DFT results

| Compound | Space group | Case | Functional | Remark | Result | experimental value |
|---|---|---|---|---|---|---|
| ordered Cd0.6Hg0.4S0.2Te0.8 | R3m | - | DFT-HSE06 | - | calculated minimum direct energy gap 0.605 eV; hole eff. mass (directional harmonic avg.) 0.136 m_e | - |
| GeSi2C3 | Cm | - | DFT-PBEsol | - | atomic volume 11.2 A^3/atom | - |
| HfZn3 | Pm-3m | - | DFT-PBEsol | - | atomic volume 15.7 A^3/atom | - |
| RbBa2SbO | P4/mmm | on the lattice of KBa2SbO | PBEsol+D3 | - | calculated band gap 0.17 eV | - |
| CuInSe2 | P-4m2 | - | DFT-r2SCAN | without LO-TO splitting | maximum zone-center phonon frequency (no LO-TO splitting) 208 cm-1 | CuInSe2 (I-42d): highest zone-centre phonon 212 cm⁻¹ (unpolarised far-infrared reflectivity) |
| La5YAu4Cd2 | I4mm | - | DFT (LDA) | - | density of electronic states g(E) within roughly 0.4 eV on either side of the Fermi level 0.979 states/eV per atom | - |
| In5GaP5As | Pmm2 | - | TASK | - | calculated minimum direct energy gap 1.537 eV | - |
| TiCrMo | Imma | - | PET-OMat-S (machine-learned potential) | - | atomic volume 15.2 A^3/atom | - |
| NbMo4Pt2Cu | P-4m2 | - | MACE-MPA-0 (machine-learned potential) | - | enthalpy of formation -0.12 eV atom⁻¹ | - |
| BaCu2Al | R-3m | - | DFT-PBEsol | - | atomic volume 22.2 A^3/atom | - |
| Ag4Ge2S2Te3Se | P1 | - | DFT (LDA) | - | calculated band gap 0.00 eV | - |
| BaO | P63mc | - | DFT-r2SCAN | - | atomic volume 24.4 A^3/atom | - |